* CuFeV4O12 (P-1, no. 2): DFT-LDA cell parameter a 5.027 Å, b lattice parameter 6.644 Å, cell parameter along the c axis 7.011 Å, density 3.989 g/cm³, mean NN distance 1.720 Å, minimum first-shell coordination distance d_min of O 1.639 Å
* TiW2NbSi4 (Pmm2), +0.8% uniaxial strain along [100]: DFT (PBE) cell parameter a 3.040 Å, b lattice parameter 7.757 Å, cell parameter along the c axis 5.192 Å, density 8.419 g/cm³, mean NN distance 2.581 Å, minimum first-shell coordination distance d_min of Si 2.554 Å
* Mo3CrN4 (P-3m1), +0.8% uniaxial strain along [1-100]: DFT (PBEsol) cell parameter a 2.814 Å, cell parameter along the c axis 10.98 Å, density 8.777 g/cm³, mean NN distance 2.107 Å, minimum first-shell coordination distance d_min of N 2.030 Å, longest N–neighbour distance in the first coordination sphere 2.158 Å
* cubic K2TeCl6 (Fm-3m): DFT (PBEsol) cell parameter a 10.08 Å, density 2.715 g/cm³, mean NN distance 2.762 Å, minimum first-shell coordination distance d_min of Te 2.533 Å, longest Te–neighbour distance in the first coordination sphere 2.533 Å [experiment: a = 10.16 Å (K2PtCl6 type (J1_1)); K2TeCl6 (phase not stated): density 2.645 g/cm³]
* Ir2Cu3Al3 (P-6m2, no. 187): DFT (PBE) cell parameter a 4.221 Å, cell parameter along the c axis 7.682 Å, density 9.190 g/cm³, mean NN distance 2.470 Å
* AgCu3As4S4 (Pm, no. 6), -3% (001) biaxial strain: DFT (PBEsol) cell parameter a 5.329 Å, b lattice parameter 3.680 Å, cell parameter along the c axis 11.75 Å, density 5.236 g/cm³, mean NN distance 2.266 Å, minimum first-shell coordination distance d_min of Cu 2.230 Å
* HfZr2TiO8 (Cm, no. 8), P = 4 GPa: DFT (PBE) cell parameter a 11.08 Å, b lattice parameter 3.957 Å, cell parameter along the c axis 7.886 Å, density 5.518 g/cm³, mean NN distance 2.007 Å, minimum first-shell coordination distance d_min of Hf 2.029 Å
* indium monoarsenide (InAs): DFT-LDA cell parameter a 6.028 Å, density 5.753 g/cm³, mean NN distance 2.610 Å, minimum first-shell coordination distance d_min of As 2.610 Å, longest As–neighbour distance in the first coordination sphere 2.610 Å [experiment: a = 6.06 Å (300 K), density 5.67 g/cm³ (zincblende, 300 K)]
* FeNiB2 (Amm2), -1% biaxial strain in the (001) plane: DFT (PBEsol) cell parameter a 2.961 Å, b lattice parameter 2.826 Å, cell parameter along the c axis 7.329 Å, density 7.373 g/cm³, mean NN distance 1.955 Å, minimum first-shell coordination distance d_min of Fe 2.104 Å
* NiCo3Si8 (Cmmm), +1.6% biaxial strain in the (010) plane: DFT (PBE) cell parameter a 7.705 Å, b lattice parameter 10.55 Å, cell parameter along the c axis 3.857 Å, density 4.875 g/cm³, mean NN distance 2.323 Å, minimum first-shell coordination distance d_min of Co 2.317 Å
* Li2AuSn (F-43m, no. 216), +1.2% (111) biaxial strain: r2SCAN meta-GGA cell parameter a 6.518 Å, density 7.908 g/cm³, mean NN distance 2.785 Å, minimum first-shell coordination distance d_min of Au 2.781 Å, longest Au–neighbour distance in the first coordination sphere 2.836 Å, strain along the (111) plane normal -0.449 % [experiment: unstrained Li2AuSn (F-43m): a = 6.438 Å (diffraction)]
* titanium(III) nitride (TiN): DFT (PBEsol) cell parameter a 4.206 Å, density 5.522 g/cm³, mean NN distance 2.103 Å, minimum first-shell coordination distance d_min of Ti 2.103 Å, longest Ti–neighbour distance in the first coordination sphere 2.103 Å [experiment: a = 4.235 Å (NaCl type), density 5.43 g/cm³ (face-centred cubic)]
* In2GaAsSb2 (Pm, no. 6): DFT (PBE) cell parameter a 7.784 Å, b lattice parameter 4.483 Å, cell parameter along the c axis 11.01 Å, density 5.342 g/cm³, mean NN distance 2.671 Å, lattice parameter β (conventional cell) 90.03 deg
* NaV5Nb4O18 (Cm): PBE+U cell parameter a 5.110 Å, b lattice parameter 23.23 Å, cell parameter along the c axis 5.393 Å, lattice parameter β (conventional cell) 90.50 deg
* CoNiIn (P3m1): DFT (PBEsol) cell parameter a 4.203 Å, cell parameter along the c axis 5.204 Å, density 9.696 g/cm³, mean NN distance 2.532 Å
* InBP2 (R3m, no. 160), +2% (0001) biaxial strain: DFT (PBE) cell parameter a 3.757 Å, cell parameter along the c axis 18.75 Å, density 4.077 g/cm³, mean NN distance 2.149 Å, minimum first-shell coordination distance d_min of In 2.462 Å, longest In–neighbour distance in the first coordination sphere 2.543 Å
* SnGe9 (Imm2), -1% biaxial strain in the (100) plane: r2SCAN meta-GGA cell parameter a 4.096 Å, b lattice parameter 20.19 Å, cell parameter along the c axis 5.706 Å, density 5.437 g/cm³, mean NN distance 2.456 Å, minimum first-shell coordination distance d_min of Sn 2.583 Å
* Ni2GaAs (Pmn21, no. 31), -1% [010] uniaxial strain: DFT (PBE) cell parameter a 3.495 Å, b lattice parameter 5.396 Å, cell parameter along the c axis 5.858 Å, density 7.879 g/cm³, mean NN distance 2.365 Å, minimum first-shell coordination distance d_min of Ni 2.330 Å
* PdNiGeSi (Pmn21), +1.5% biaxial strain in the (001) plane: DFT (PBE) cell parameter a 3.528 Å, b lattice parameter 5.619 Å, cell parameter along the c axis 5.926 Å, density 7.515 g/cm³, mean NN distance 2.399 Å, minimum first-shell coordination distance d_min of Pd 2.357 Å
* GaVCGe (P3m1, no. 156), P = 1.5 GPa: DFT (PBEsol) cell parameter a 3.191 Å, cell parameter along the c axis 13.86 Å, density 5.580 g/cm³, mean NN distance 2.097 Å, minimum first-shell coordination distance d_min of C 1.752 Å, longest C–neighbour distance in the first coordination sphere 2.015 Å
* Sc4AlBN6 (P3m1, no. 156): r2SCAN meta-GGA cell parameter a 3.359 Å, cell parameter along the c axis 15.30 Å, density 3.350 g/cm³, mean NN distance 1.905 Å
* Sc3In2AlN6 (C2/m), -2.4% biaxial strain in the (001) plane: DFT (PBEsol) cell parameter a 10.28 Å, b lattice parameter 3.098 Å, cell parameter along the c axis 9.018 Å, density 6.055 g/cm³, mean NN distance 2.155 Å, minimum first-shell coordination distance d_min of N 2.079 Å
* FeCoNi2B4 (Pm, no. 6), -3.6% [100] uniaxial strain: DFT (PBE) cell parameter a 3.785 Å, b lattice parameter 3.027 Å, cell parameter along the c axis 5.467 Å, density 7.303 g/cm³, mean NN distance 1.926 Å, minimum first-shell coordination distance d_min of B 1.786 Å
* Cu2GaAlS4 (I-4, no. 82): DFT (PBE) cell parameter a 5.356 Å, cell parameter along the c axis 10.59 Å, density 3.849 g/cm³, mean NN distance 2.297 Å
* HfSnCl6 (P312, no. 149), P = 3 GPa: PBE+D3(BJ) cell parameter a 6.541 Å, cell parameter along the c axis 5.487 Å, density 4.165 g/cm³, mean NN distance 2.484 Å, ⟨dNN⟩ (Sn site, 6-fold coordination) 2.757 Å
* ZrTi3Si2Ge2 (Pm, no. 6), P = 12 GPa: r2SCAN meta-GGA cell parameter a 5.029 Å, b lattice parameter 3.604 Å, cell parameter along the c axis 7.056 Å, density 6.041 g/cm³, mean NN distance 2.489 Å, minimum first-shell coordination distance d_min of Si 2.348 Å
* Si2CGe (Pmn21, no. 31), -0.75% (001) biaxial strain: DFT (PBE) cell parameter a 3.411 Å, b lattice parameter 7.114 Å, cell parameter along the c axis 4.933 Å, density 3.907 g/cm³, mean NN distance 2.022 Å, minimum first-shell coordination distance d_min of C 1.913 Å
* Cu4BN2Cl (P4/mmm): DFT (PBEsol) cell parameter a 3.922 Å, cell parameter along the c axis 6.140 Å, density 5.776 g/cm³, mean NN distance 1.863 Å
* Ti2Si2MoC5 (R3m, no. 160): DFT (PBE) cell parameter a 3.188 Å, cell parameter along the c axis 41.04 Å, density 4.247 g/cm³, mean NN distance 1.952 Å, minimum first-shell coordination distance d_min of Si 1.880 Å, longest Si–neighbour distance in the first coordination sphere 1.944 Å
* aluminium antimonide (AlSb) (P4/nmm, no. 129): rev-vdW-DF2 cell parameter a 3.136 Å, cell parameter along the c axis 9.384 Å, density 5.354 g/cm³, mean NN distance 2.978 Å [experiment: AlSb (sphalerite, F-43m): density 4.218 g/cm³]
* marcasite ruthenium diphosphide, +1% [100] uniaxial strain: r2SCAN meta-GGA cell parameter a 5.162 Å, b lattice parameter 5.887 Å, cell parameter along the c axis 2.886 Å, density 6.172 g/cm³, mean NN distance 2.280 Å, minimum first-shell coordination distance d_min of Ru 2.358 Å [experiment: RuP2 (Pnnm): a = 5.117, b = 5.891, c = 2.871 Å (diffraction, on the paper's own axes); unstrained RuP2 (loellingite, Pnnm): density 6.256 g/cm³ (298 K)]
* wurtzite gallium monophosphide (P63mc, no. 186), +0.5% [11-20] uniaxial strain: DFT (PBEsol) cell parameter a 3.831 Å, cell parameter along the c axis 6.311 Å, density 4.155 g/cm³, mean NN distance 2.351 Å, minimum first-shell coordination distance d_min of P 2.351 Å, longest P–neighbour distance in the first coordination sphere 2.362 Å [experiment: GaP (P63mc): a = 3.842, c = 6.335 Å (nanostructure, synchrotron X-ray diffraction); unstrained GaP (zincblende, F-43m): density 4.13 g/cm³ (300 K)]